{"formula": "C40 tantalum digermanide", "xc": "r2SCAN+rVV10", "volume per atom [Å3/atom]": 15.9, "experimental value": "volume 15.79 Å³/atom (diffraction)"}
{"formula": "HgPt2S3", "sg": "I-4m2", "xc": "HSE", "volume per atom [Å3/atom]": 20.7}
{"formula": "I2La2O4Th", "sg": "I4/mmm", "xc": "r2SCAN+D4", "volume per atom [Å3/atom]": 22.5}
{"formula": "BePtRu2", "sg": "P4mm", "xc": "GGA-PBEsol", "volume per atom [Å3/atom]": 12.3}
{"formula": "CdLuPd", "sg": "P-62m", "xc": "GGA-PBE", "volume per atom [Å3/atom]": 21.2}
{"formula": "MgCd2TeO6", "sg": "P21/c", "xc": "r²SCAN", "volume per atom [Å3/atom]": 11.5}
{"formula": "BaGe3", "sg": "P63/mmc", "xc": "GGA-PBEsol", "volume per atom [Å3/atom]": 24.6}
{"formula": "Hf2TiIn4", "sg": "P4/mbm", "xc": "r²SCAN", "volume per atom [Å3/atom]": 22.9}